{"compound": "Cs3MnI5", "space_group": "I4/mcm", "method": "r2SCAN+U", "remark": "the magnetic order is undecided", "maximum local moment m_max [μB]": 4.51, "net magnetization [T]": 0.13, "energetic preference for ferromagnetism over the lowest-lying alternative ordering [meV per magnetic atom]": 0.0}
{"compound": "KHgScO3", "space_group": "P-1", "method": "r2SCAN", "total magnetic moment per atom [μB/atom]": 0.00}
{"compound": "La2RuSn2", "space_group": "C2/m", "method": "r2SCAN", "theoretical density [g/cm3]": 7.44, "formation energy ΔEcp relative to the most competing phases [meV/atom]": 76, "cohesive energy of the solid [eV per atom]": 4.80, "density of states at the Fermi level [per eV per atom]": 0.69}
{"compound": "WMn2Fe2B5", "space_group": "I41/a", "method": "r2SCAN", "average volume per atom [Å3/atom]": 8.9}
{"compound": "KCuZrSe3", "space_group": "Cmcm", "method": "HSE06", "calculated minimum direct band gap [eV]": 1.01, "measured": "band gap = 0.9 eV (powder, diffuse reflectance)"}
{"compound": "CuNi4O5", "space_group": "C2/m", "system": "element: Ni", "method": "PBEsol+U+V", "average U value from linear response theory [eV]": 7.64, "mean extended Hubbard parameter V for metal–ligand pairs (linear response) [eV]": 0.75, "d-orbital contribution to the valence band maximum from PBEsol+U+V [%]": 16}
{"compound": "Na2TiS3", "space_group": "C2/m", "method": "r2SCAN+rVV10", "average volume per atom [Å3/atom]": 19.2}
{"compound": "BeF2", "space_group": "I-43m", "method": "r2SCAN", "shear modulus [GPa]": 14, "Young's modulus [GPa]": 27}